Compound	Space group	Functional	Remark	Result	observed
Ga3Te2Se	Cmcm, orthorhombic	HSE06	-	calculated smallest valence-to-conduction band separation at the same k-point 1.64 eV	Ga3Te2Se (alloy, C2/m): band gap 1.78 eV (nanostructure, room-temperature photoluminescence)
stannous fluoroborate	I4/m, tetragonal	HSE06+D3	-	calculated smallest valence-to-conduction band separation at the same k-point 7.32 eV; ρ_calc 2.82 g cm⁻³; energy relative to competing phases 6 meV atom⁻¹	-
CaMg4O5	R-3m, rhombohedral	HSE06	-	calculated smallest valence-to-conduction band separation at the same k-point 6.18 eV	-
tristrontium uranate	P21/c, monoclinic	HSE06	-	calculated smallest valence-to-conduction band separation at the same k-point 4.17 eV; calculated Eg^SOC 3.81 eV	-
Tl2PdAs4Se8	P-1, triclinic	HSE06	-	calculated smallest valence-to-conduction band separation at the same k-point 1.10 eV; calculated Eg^SOC 1.04 eV	-
praseodymium scandate	Pnma, orthorhombic	HSE06	4f levels left out	calculated smallest valence-to-conduction band separation at the same k-point 6.10 eV	band gap 4.74 eV
lithium hexafluorostannate	P-31m, trigonal	HSE06	-	calculated smallest valence-to-conduction band separation at the same k-point 7.85 eV	-
CaGa2O4	Pnma	HSE06	-	calculated smallest valence-to-conduction band separation at the same k-point 4.65 eV	-
K2Hg2CdS4	Pbcn	HSE06	-	calculated smallest valence-to-conduction band separation at the same k-point 2.97 eV	-
Tl4CdNb2O8	P-1, triclinic	HSE06	-	calculated smallest valence-to-conduction band separation at the same k-point 3.42 eV; calculated Eg^SOC 3.34 eV; ρ_calc 6.26 g cm⁻³; energy relative to competing phases 23 meV atom⁻¹	-
BeSi2O5	Ccc2, orthorhombic	HSE06	-	calculated smallest valence-to-conduction band separation at the same k-point 8.04 eV	-
K3SmI6	P21/c, monoclinic	HSE06	4f levels left out	calculated smallest valence-to-conduction band separation at the same k-point 4.37 eV	-
Cs3Ti2S2Br7	Cmcm, orthorhombic	r²SCAN	-	calculated smallest valence-to-conduction band separation at the same k-point 1.49 eV	-
GeSiB5	C2	HSE06	-	calculated smallest valence-to-conduction band separation at the same k-point 2.63 eV	-
Pb2Mn3Se3Br4	C2/m	r2SCAN+U+rVV10	-	calculated smallest valence-to-conduction band separation at the same k-point 2.44 eV	-
Rh2Si3Te3	R-3, rhombohedral	HSEsol	-	calculated smallest valence-to-conduction band separation at the same k-point 1.14 eV; calculated Eg^SOC 0.89 eV; ρ_calc 6.75 g cm⁻³; energy relative to competing phases 21 meV atom⁻¹	-
Bi3TaO7	C2221, orthorhombic	HSE06	-	calculated smallest valence-to-conduction band separation at the same k-point 3.52 eV	-
NiPd3O8	P4332	HSE06	-	calculated smallest valence-to-conduction band separation at the same k-point 3.07 eV	-
Li3CoTa2O8	C2/m	HSE06	-	calculated smallest valence-to-conduction band separation at the same k-point 3.72 eV; calculated Eg^SOC 3.70 eV	-
Ga4Si3P3N13	P-43n	HSE06	-	calculated smallest valence-to-conduction band separation at the same k-point 4.35 eV	-
BaCu6O4	P21/c, monoclinic	r2SCANh	-	calculated smallest valence-to-conduction band separation at the same k-point 2.26 eV; calculated Eg^SOC 2.24 eV; ρ_calc 6.04 g cm⁻³; energy relative to competing phases 44 meV atom⁻¹	-
xenotime-type scandium arsenate	-	HSE06	-	calculated smallest valence-to-conduction band separation at the same k-point 6.00 eV	-
ZnTiMoO6	Pbcn	r2SCANh	-	calculated smallest valence-to-conduction band separation at the same k-point 3.64 eV; calculated Eg^SOC 3.64 eV; ρ_calc 5.31 g cm⁻³; energy relative to competing phases 6 meV atom⁻¹	-
MgGa6SiO12	R-3, rhombohedral	HSE06	-	calculated smallest valence-to-conduction band separation at the same k-point 5.00 eV	-
Cu2HgSiTe2Se2	C2, monoclinic	HSE06	-	calculated smallest valence-to-conduction band separation at the same k-point 0.84 eV; calculated Eg^SOC 0.73 eV	-
CdZnGe2As4	I-4, tetragonal	HSE06	-	calculated smallest valence-to-conduction band separation at the same k-point 0.68 eV; ρ_calc 5.38 g cm⁻³; energy relative to competing phases 9 meV atom⁻¹	-
zinc sulphide	Pnma, orthorhombic	r2SCAN+D4	-	calculated smallest valence-to-conduction band separation at the same k-point 2.85 eV	ZnS (zinc blende, F-43m): band gap 3.7 eV
OsGaAl	Fdd2, orthorhombic	HSEsol	-	calculated smallest valence-to-conduction band separation at the same k-point 1.72 eV; calculated Eg^SOC 1.13 eV; ρ_calc 11.67 g cm⁻³; energy relative to competing phases 5 meV atom⁻¹	-
Mn3GeO8	Cmmm, orthorhombic	HSE06	-	calculated smallest valence-to-conduction band separation at the same k-point 2.08 eV; calculated Eg^SOC 2.08 eV; ρ_calc 5.53 g cm⁻³; energy relative to competing phases 4 meV atom⁻¹	-
KPbInMoO6	R3, rhombohedral	HSE06	-	calculated smallest valence-to-conduction band separation at the same k-point 3.53 eV	-
ZnAlSbSe	Pmn21	HSE06	-	calculated smallest valence-to-conduction band separation at the same k-point 1.64 eV	-
YAg3OIBr3	P4/nmm, tetragonal	r²SCAN	-	calculated smallest valence-to-conduction band separation at the same k-point 2.75 eV	-